According to hybrid DFT (HSE06), monoclinic PtAl (space group No. 12) has a calculated bandgap energy of 0.00 eV. Experiment gives PtAl (P213) a band gap of 0 eV (a metal, no gap). According to M06-SX, cubic IrRhIn2 (space group No. 225) has a calculated bandgap energy of 0.00 eV. At the DFT (PBEsol) level, monoclinic ordered GeS0.25Te0.75 (space group No. 12) shows a calculated bandgap energy of 0.20 eV. According to r²SCAN+SOC, Fe3Ge (space group Pm-3m) (-2% uniaxial strain along [111]) has a calculated bandgap energy of 0.00 eV. According to DFT (PBEsol), hexagonal KGaGe (space group No. 194) has a calculated bandgap energy of 0.23 eV. At the evGW0@r²SCAN level, Zn4As2IBr (space group I-4) (-1.6% biaxial strain in the (100) plane) shows a calculated bandgap energy of 2.50 eV. According to hybrid DFT (HSE06), wurtzite BeS (space group P63mc) (at 16 GPa) has a calculated bandgap energy of 4.13 eV. Measurements on BeS (F-43m) at ambient pressure find a band gap of 5.5 eV. According to hybrid DFT (HSE06), Ga2TeSe (space group P4mm) has a calculated bandgap energy of 0.00 eV. Experiment gives GaTe0.5Se0.5 (alloy, monoclinic, C2/m) a band gap of 1.8 eV (nanostructure, photoluminescence). According to hybrid DFT (HSE06), BaSrCdB2O6 (space group Cm) has a calculated bandgap energy of 4.93 eV. At the DFT (r2SCAN) level, tetragonal KTlH2Cl4 (space group No. 97) shows a calculated bandgap energy of 4.56 eV. According to evGW0@r²SCAN, CsAgSnCl6 (space group P312) has a calculated bandgap energy of 5.00 eV. According to DFT (PBEsol), monoclinic KRbIn2As2O (space group No. 8) (+2.25% shear deformation between [010] and [100]) has a calculated bandgap energy of 0.75 eV.